[DFT (r2SCAN)] N1 Nb1 O2 Sr1 (space group P4mm): static dielectric constant = 24
[DFT (r2SCAN)] indium aluminum gallium nitride InAl3Ga2N6 (space group Cm), (001) biaxial strain, ε = +1.5%: static dielectric constant = 10
[DFT-PBEsol] beryllium zinc telluride BeZnTe2 (space group P-4m2): static dielectric constant = 10
[DFT-PBEsol] yttrium zirconium niobium oxide YZr2NbO8 (space group I-4): static dielectric constant = 34
[PBEsol+D4] rubidium potassium magnesium hydride RbKMgH4 (space group I4mm), under 15 GPa pressure: static dielectric constant = 6
[DFT (r2SCAN)] MgNb2O6 (space group P21/c): static dielectric constant = 22 [experiment: MgNb2O6 (Pbcn): static permittivity = 21 (ceramic, 298 K)]
[DFT (r2SCAN)] magnesium cadmium zinc sulfide MgCdZn2S4 (space group R3m), under uniaxial strain of -1.2% in the [11-20] direction: static dielectric constant = 8
[DFT-PBEsol] magnesium beryllium mercury telluride Mg2BeHgTe4 (space group P-42m) (remark: doubtful): static dielectric constant = 11
[r2SCAN+D4] lithium calcium silver bromide LiCa2AgBr6 (space group R3): static dielectric constant = 8
[DFT-PBEsol] magnesium vanadium oxide Mg2V2O7 (space group P-1), under uniaxial strain of +1.6% in the [100] direction: static dielectric constant = 13 [experiment: unstrained Mg2V2O7 (P-1): static permittivity = 10.5 (polycrystal, microwave dielectric measurement)]
[DFT (r2SCAN)] Ge1 Pb1 Pt2 Zr2 (space group R3m): static dielectric constant = 21
[DFT (r2SCAN)] lithium yttrium sulfide LiYS2 (space group I41/amd): static dielectric constant = 22